Calculated properties

crystal, space group, experiment, functional, shear elastic modulus [GPa], Young's modulus (Y) [GPa]
NaLi₂Ca₃Mg₃SbAs₂Te₃, P4/nmm, -, DFT (r2SCAN), 27, 65
Mg2GeSe4, I-42m, -, r2SCAN+rVV10, 12, 33
InGa₂N₃, Imm2, -, r2SCAN+rVV10, 88, 226
Ag₃Sn, Pm-3m, Ag3Sn (Pmmn): Young's modulus = 78.9 GPa (nanoindentation), r2SCAN+rVV10, 26, 71
Ba₂AuP, Fm-3m, -, r2SCAN+rVV10, 25, 64
CsCuWO₄, F-43m, -, r2SCAN+U, 3, 9
BaMgSnWO₆, R3m, -, DFT (r2SCAN), 52, 132
TiO(NO₃)₂, Cmc2₁, -, r2SCAN+rVV10, 9, 25
HfTiBe2Si2, P-3m1, -, DFT (r2SCAN), 118, 280
elpasolite Cs₂NaBiF₆, -, -, DFT (r2SCAN), 19, 50
wurtzite-derived MnGeN₂, -, -, DFT (r2SCAN), 76, 198
CaLaH₃F₂, P-4m2, -, DFT (PBEsol), 46, 116